Computed values

At the PBE level, monoclinic calcium cadmium zinc oxide CaCdZn4O6 (Cm, #8) shows a V/N of 13.9 Å³/atom.

At the PBEsol level, rhombohedral ordered Cd0.75Hg0.25Se (R3m, #160) shows an enthalpy of formation of -0.47 eV/atom.

According to PET-OMAD-S (machine-learned potential), trigonal PdAgCuBi intermetallic (P3m1, #156) has a c44 of 27.49 GPa, a ν_VRH of 0.426, a polycrystalline P-wave velocity of 3.198 km s⁻¹, an aggregate shear-wave velocity VS of 1.147 km s⁻¹ and a ΘD (elastic) of 146.9 K.

At the PET-OMat-S (machine-learned potential) level, KMnO2 (I-42d) shows a Hill-averaged shear modulus GH of 20.83 GPa, an E_Hill of 54.35 GPa, a c11 of 120.0 GPa, a c12 of 26.09 GPa, a c13 of 28.23 GPa and a c33 of 48.69 GPa.

At the PBE level, monoclinic Cd2Zn2S3Se (Pm, #6) shows a lattice parameter along the a axis of 6.729 Å, a lattice constant b of 4.050 Å, a lattice constant c of 7.016 Å, a D_calc of 4.609 g cm⁻³, an average nearest-neighbor distance of 2.444 Å and a ∠(a, c) of the conventional cell of 90.03 degrees.

At the PBEsol level, trigonal ordered Mg0.5Cd0.5Te (P3m1, #156) (remark: doubtful) shows a direction-averaged optical dielectric constant of 6.927.

At the r²SCAN level, cubic cesium molybdenum sodium fluoride Cs2MoNaF6 (Fm-3m, #225) shows a maximum local spin moment of 1.746 μ_B.

Experimentally, LaTe (Fm-3m) has a density of 6.68 g/cm³ (cubic, theoretical density) and a = 6.445 Å (X-ray diffraction). According to PBEsol, rock salt lanthanum monotelluride (Fm-3m, #225) has a D_calc of 6.783 g cm⁻³, an average nearest-neighbor distance of 3.195 Å, a lattice parameter along the a axis of 6.390 Å and a mean distance d_avg of the 6 nearest atoms from the La site of 3.195 Å.